Simulation summary

formula, symmetry, case, theory, remark, result, observed
pyrochlore-type NiF3, -, -, r2SCAN meta-GGA, -, calculated VBM–CBM gap 0.00 eV, -
AgGaGeSiP4, "I-4, no. 82", -, r2SCAN meta-GGA, -, magnetic moment 0.00 Bohr magnetons per atom, -
Ca2N, "R-3m, no. 166", -, DFT (PBEsol), -, room-temperature resistivity 11.0 micro-ohm cm, -
Ti5N4, "I4/m, no. 87", -, r2SCAN meta-GGA, -, atomic volume 10.5 A^3/atom, -
VAl3B8, P6/mmm, -, r2SCAN meta-GGA, -, ΔH_f -0.22 eV/atom, -
SiTe4, "P-4, no. 81", -, r²SCAN+rVV10, -, calculated density 5.23 g/cm^3; ΔE vs. competing phases 102 meV per atom; atomisation energy per atom 2.89 eV/atom, -
Li3NiIr5Zn, Cm, -, r2SCAN meta-GGA, -, ΔH_f -0.20 eV/atom, -
Tm4B6O15, "C2/c, no. 15", -, HSE06 hybrid DFT, 4f levels left out, calculated min. direct gap 7.64 eV; calculated E_g (with SOC) 7.48 eV, -
Hf3NH3, "R3m, no. 160", -, r2SCAN meta-GGA, -, atomic volume 10.5 A^3/atom, -
beta-NaFeO2-type MgSiN2, -, -, r²SCANh, -, calculated min. direct gap 6.00 eV; calculated density 3.17 g/cm^3; ΔE vs. competing phases -216 meV per atom, "density 3.12 g/cm³ (X-ray density, X-ray powder diffraction); MgSiN2 (Pna21): smallest direct gap 6.35 eV (film, optical transmittance)"
CsSrAsSe4, "Pnma, no. 62", -, r²SCAN+rVV10, -, calculated density 4.44 g/cm^3; atomisation energy per atom 3.50 eV/atom, -
WMoTeSe3, "Pmn2_1, no. 31", -, r²SCAN+rVV10, -, ΔH_f -0.55 eV/atom, -
CsNa8Br, "Amm2, no. 38", -, optB86b-vdW, -, atomic volume 40.0 A^3/atom, -
Sc2O3 (01-12) surface, "R-3c, no. 167", -, r2SCAN meta-GGA, -, surface formation energy 1.35 J/m2, -
AlNbO3, "C2/m, no. 12", -, r2SCAN meta-GGA, -, "lattice thermal conductivity along the a axis at 300 K from the Boltzmann transport equation with r2SCAN 30.00 W/(m K); lattice contribution to the thermal conductivity along b at 300 K (Boltzmann transport, r2SCAN meta-GGA) 67.95 W/(m K); c-axis lattice thermal conductivity at 300 K from the Boltzmann transport equation with r2SCAN 29.66 W/(m K); phonon MFP at 50% of cumulative κ_L at 300 K from the Boltzmann transport equation with r2SCAN 85.8 nm; average lattice thermal conductivity κ_L at 300 K without isotope scattering (Boltzmann transport equation, r2SCAN) 43.67 W/(m K); r2SCAN BTE 4ph share of heat-carrying phonon scattering at T = 300 K 2.5 %", -
ReMn2CuSi5, "Imm2, no. 44", -, r2SCAN meta-GGA, -, ΔH_f -0.22 eV/atom, -
Re3H, "P-31m, no. 162", -, r2SCAN meta-GGA, -, modulus of elasticity in shear 224 GPa; tensile modulus 561 GPa, -
TiSn3O8, "Immm, no. 71", -, HSE06 hybrid DFT, -, "lattice thermal conductivity along the a axis at 300 K from the Boltzmann transport equation with HSE06 25.98 W/(m K); HSE06-BTE κ_l ∥ b at 300 K 19.59 W/(m K); lattice thermal conductivity along the c axis at 300 K (BTE, HSE06) 17.27 W/(m K); phonon mean-free-path at a normalised accumulated thermal conductivity of 0.5 at 300 K (Peierls–Boltzmann equation, HSE06) 52.3 nm; Tr(κ_L)/3 of the isotope-pure crystal at 300 K from the phonon Boltzmann equation with HSE06 21.46 W/(m K); τ_4ph⁻¹/τ_tot⁻¹ for heat-carrying phonons at T = 300 K (HSE06, Boltzmann equation) 3.9 %", -
BaY3Te4, R-3m, -, "r²SCAN, from the optical spectrum", -, free-carrier plasma frequency ω_p 3.98 eV, -
Sr3PbO4, "R3m, no. 160", -, HSE06 hybrid DFT, -, valence-band N_v*K* at the HSE06 level 1.5; hole mass m_h along the lowest-mass direction with the HSE06 hybrid functional 0.34 mₑ; HSE06-calculated hole mass m_h along the highest-mass direction 0.60 mₑ; HSE06 minimum direct VB1–VB2 splitting near the VBM 2.61 eV; assured HSE06 complexity factor for holes 1.5; assured hole density-of-states effective mass (HSE06) 0.63 mₑ, -
Ag3AsS4, "Pmn2_1, no. 31", -, r²SCANh, -, ΔH_f -0.18 eV/atom, -
Bi2CuSbSe5, "Pnma, no. 62", -, r²SCAN+rVV10, -, calculated min. direct gap 0.46 eV, -
Sn4S5, "I4/m, no. 87", -, "r²SCAN+rVV10, from the optical spectrum", -, free-carrier plasma frequency ω_p 3.73 eV, -
KTeOF3, P21, -, r2SCAN meta-GGA, -, bulk elastic modulus 17 GPa, -
Sc4NbN5, I4/m, -, "r²SCAN, from the optical spectrum", -, free-carrier plasma frequency ω_p 4.82 eV, -
Sc3AlH, "Pm-3m, no. 221", -, r2SCAN meta-GGA, -, ΔH_f -0.39 eV/atom, -
LiMgCoNiGe2, P4mm, -, r2SCAN meta-GGA, -, room-temperature resistivity 29.1 micro-ohm cm, -
Ni3ZnN, "Cmcm, no. 63", -, anisotropic Eliashberg theory in r²SCAN, -, "superconducting transition temperature from anisotropic Eliashberg theory in r2SCAN, including any correction for spin-orbit coupling 0.0 K", -
ZnIn6SiAs2Se9, "P3m1, no. 156", -, r²SCAN+rVV10, without LO-TO splitting, ω_max(Γ) 434 cm⁻¹, -
BiSc5Se4, "Immm, no. 71", -, r2SCAN meta-GGA, -, atomic volume 21.7 A^3/atom, -
CaAs2O6, "P-31m, no. 162", temperature: 300, Boltzmann equation in r²SCAN, -, "mean κ_lat at T = 300 K obtained by solving the phonon Boltzmann equation with r2SCAN force constants 17.08 W/(m K); lattice thermal conductivity along the least conductive direction at 300 K (BTE, r2SCAN) 7.79 W/(m K); ratio of largest to smallest principal lattice thermal conductivity at 300 K from the phonon Boltzmann equation at the r²SCAN level 2.79; average phonon linewidth-to-frequency ratio at 300 K from the Boltzmann transport equation with r2SCAN 0.85 %; r2SCAN BTE coherent share of κ_lat at 300 K 1.91 %", -
Y4ZrIr2, "C2/c, no. 15", -, r2SCAN meta-GGA, -, "electrical resistivity due to phonon scattering at 300 K in the direction of highest conductivity, calculated with r²SCAN 163.10 micro-ohm cm; ρ_max/ρ_min over crystal directions in r2SCAN 1.24; electrical resistivity due to phonon scattering at 77 K, calculated with Ziman's formula and the r2SCAN functional 37.37 micro-ohm cm; temperature coefficient of the phonon-limited resistivity at 300 K in r2SCAN 0.346 % per K; τ_Drude (300 K, r2SCAN) 6.1 fs; Drude plasma frequency calculated with r2SCAN 2.10 eV", -